Calculated properties

rhombohedral Li4In2GaSb (R-3m, #166)
functional: DFT (PBEsol)
V/N: 18.4 Å³ per atom

Na2Cu4S3 (C2/m), -2.4% biaxial strain in the (010) plane
functional: SevenNet-0 (machine-learned potential)
V/N: 16.2 Å³ per atom
lab value: unstrained Na2Cu4S3 (C2/m): volume = 16.50 Å³/atom (diffraction)

monoclinic InAlPBi (Pm, #6)
functional: PET-OMAD-S+D3(BJ) (machine-learned potential)
V/N: 27.2 Å³ per atom

tetragonal HfAg (P4/nmm, #129)
functional: r2SCAN+SOC
V/N: 19.3 Å³ per atom

orthorhombic AgAuS (Cmcm, #63), +1.5% biaxial strain in the (001) plane
functional: DFT (PBEsol)
V/N: 20.0 Å³ per atom

TaW2O8 (Amm2), -0.8% uniaxial strain along [010]
functional: DFT (PBEsol)
V/N: 11.6 Å³ per atom

monoclinic Fe5Ga3Al2 (C2/m, #12)
functional: MACE-MPA-0 (machine-learned potential)
V/N: 12.7 Å³ per atom

orthorhombic TiZr3O8 (Amm2, #38)
functional: MACE-MPA-0 (machine-learned potential)
V/N: 11.5 Å³ per atom

rhombohedral BiSb3SeTe5 (R3m, #160), +3% uniaxial strain along [1-100]
functional: PBE+D3(BJ)
V/N: 31.3 Å³ per atom

Cr3Si-type Nb3Sb, +2% biaxial strain in the (111) plane
functional: DFT (r2SCAN)
V/N: 18.8 Å³ per atom
lab value: unstrained Nb3Sb (Pm-3n): volume = 18.19 Å³/atom (diffraction)

C15 ZrCo2, no spin
functional: DFT (PBE)
V/N: 13.6 Å³ per atom
lab value: ZrCo2 (Fd-3m): volume = 13.89 Å³/atom (diffraction)

zinc-blende InP (F-43m), +2% biaxial strain in the (001) plane
functional: PET-OMat-S+D3(BJ) (machine-learned potential)
V/N: 26.0 Å³ per atom
lab value: unstrained InP (F-43m): volume = 25.03 Å³/atom (diffraction)

monoclinic CdZnSi2O6 (C2/c, #15)
functional: DFT (PBEsol)
V/N: 11.3 Å³ per atom

monoclinic In4P2BiSb (Cm, #8)
functional: PET-MAD-S 1.6 (machine-learned potential)
V/N: 30.8 Å³ per atom

monoclinic InGaN2 (Cm, #8), -4.5% uniaxial strain along [001]
functional: DFT (PBEsol)
V/N: 13.1 Å³ per atom

Li4AgInSn2 (R-3m)
functional: PET-MAD-S 1.6 (machine-learned potential)
V/N: 18.2 Å³ per atom

tetragonal Cd2SnMgO4 (P4mm, #99), at 2.5 GPa
functional: DFT (r2SCAN)
V/N: 13.8 Å³ per atom

monoclinic PtNi7Ge2Si6 (Pm, #6), +2.4% biaxial strain in the (010) plane
functional: MACE-MPA-0 (machine-learned potential)
V/N: 13.0 Å³ per atom

hcp lutetium, +3% biaxial strain in the (0001) plane
functional: PET-OMAD-S (machine-learned potential)
V/N: 28.3 Å³ per atom
lab value: unstrained Lu (P63/mmc): volume = 29.69 Å³/atom (diffraction)

tetragonal GeSnO2 (P4mm, #99)
functional: DFT (r2SCAN)
V/N: 15.9 Å³ per atom

hexagonal InGaSSe (P-6m2, #187), -2% uniaxial strain along [1-100]
functional: PBE+D3(BJ)
V/N: 25.0 Å³ per atom

monoclinic KLaZrTiO6 (P2/m, #10), at 3 GPa
functional: PET-OMat-S (machine-learned potential)
V/N: 13.0 Å³ per atom

SiS2-type beryllium chloride, +4.5% uniaxial strain along [001]
functional: PET-OMAD-S+D3(BJ) (machine-learned potential)
V/N: 21.4 Å³ per atom
lab value: unstrained BeCl2 (Ibam): volume = 22.58 Å³/atom (diffraction)

monoclinic Cd2Zn2Se3Te (Cm, #8), -4.5% biaxial strain in the (001) plane
functional: DFT (PBEsol)
V/N: 25.2 Å³ per atom

FeNi7 (Cmmm), +1.2% uniaxial strain along [001]
functional: EAM (force field)
V/N: 11.0 Å³ per atom

cubic LiAg2Al (Fm-3m, #225)
functional: PET-MAD-S 1.6 (machine-learned potential)
V/N: 15.6 Å³ per atom
lab value: volume = 15.74 Å³/atom (diffraction)

tetragonal TaPtAl2 (I4/mmm, #139)
functional: DFT (PBE)
V/N: 15.9 Å³ per atom

tetragonal MnFeCo3Ni3 (P-4m2, #115), at 6 GPa
functional: DFT (PBEsol)
V/N: 10.3 Å³ per atom

rhombohedral In2PSb (R3m, #160)
functional: DFT (PBE)
V/N: 31.6 Å³ per atom

Mo6PbS8 (R-3)
functional: DFT (LDA)
V/N: 17.9 Å³ per atom
lab value: volume = 18.63 Å³/atom (diffraction)

trigonal CdZn2O3 (P3m1, #156)
functional: PET-OMAD-S (machine-learned potential)
V/N: 13.1 Å³ per atom

monoclinic GaAlP2 (Cm, #8), +1.2% uniaxial strain along [010]
functional: SevenNet-l3i5 (machine-learned potential)
V/N: 21.0 Å³ per atom